First-principles data

Crystal & Space group & Case & Functional & Remark & Result & expt. \\
\hline
CdSnO$_{2}$ & P4/nmm & - & r2SCAN+D3(BJ) & - & E$_{f}$ -1.16 eV per atom & - \\
SiGe$_{7}$ & P3m1 & -4.5% uniaxial deformation along [0001] & DFT (PBEsol) & doubtful & energy relative to the unstrained structure 20.74 meV/atom & - \\
Pb$_{2}$HfTiO$_{6}$ & Pmm2 & (001) biaxial strain, ε = +2.4% & HSE06 hybrid DFT & - & calculated E$_{g}$ (direct) 3.649 eV & - \\
MnCo$_{3}$ & P4/mmm & (001) biaxial strain, ε = +2% & revPBE & - & net spin moment 2.17 Bohr magnetons per atom & unstrained Co0.75Mn0.25 (alloy, Fm-3m): saturation moment per atom = 0.5 μB (magnetisation) \\
BaCaSn2O6 & P4/mmm & - & DFT (PBEsol) & - & electron effective mass 0.19 m_e & - \\
carbon (C) & Ia$\bar{3}$ & - & DFT (PBEsol) & - & ρ$_{calc}$ 3.616 g cm⁻³; mean distance to the closest neighbouring atom 1.455 Å; length of lattice vector a 4.452 Å; d$_{min}$(C–any atom) 1.455 Å & C (phase not stated): density = 3.52 g/cm³ (single crystal, 298 K, listed as crystal) \\
MnFeCo$_{3}$Ni$_{3}$ & P4mm & - & r2SCAN meta-GGA & - & net spin moment 1.66 Bohr magnetons per atom & - \\
GaAlO$_{3}$ & R32 & (0001) biaxial strain, ε = +1% & DFT-LDA & - & atomic volume 9.2 Å³ per atom & - \\
beta-tridymite silicon(IV) oxide & P6$_{3}$/mmc & -1% uniaxial deformation along [1$\bar{1}$00] & GLLB-SC & - & calculated E$_{g}$ (direct) 10.06 eV & unstrained SiO2 (P42/mnm): optical gap = 8.75 eV (single crystal, 290 K, optical absorption threshold) \\
willemite-II Si3N4 & I-43d & - & SevenNet-0 (machine-learned potential) & - & atomic volume 9.7 Å³ per atom & Si3N4 (P63/m): volume = 10.39 Å³/atom (200 K, diffraction) \\
Ru3NiCuAl3 & Amm2 & - & MACE-MPA-0 (machine-learned potential) & - & B$_{0}$ 181 GPa & - \\
SiGe & R3m & (0001) biaxial strain, ε = +1% & GFN1-xTB (tight binding) & - & energy relative to the unstrained structure 2.186 meV/atom; avg. in-plane stress (+ = tension) 1.482 GPa & - \\
InGaAsSb & P3m1 & at a pressure of 1.5 GPa & DFT-LDA & - & atomic volume 27.0 Å³ per atom & - \\
Zn$_{3}$InScO$_{6}$ & R3m & - & SevenNet-0 (machine-learned potential) & - & lowest ω$_{opt}$(Γ) (< 0 if imaginary) 52.50 cm⁻¹ & - \\
Ba$_{2}$ZnN$_{2}$ & I4/mmm & (100) biaxial strain, ε = -1% & r2SCAN meta-GGA & - & electron effective mass 0.70 m_e & - \\
cubic ScPb$_{2}$TaO$_{6}$ & Fm$\bar{3}$m & - & MACE-MPA-0 (machine-learned potential) & - & atomic volume 13.9 Å³ per atom & - \\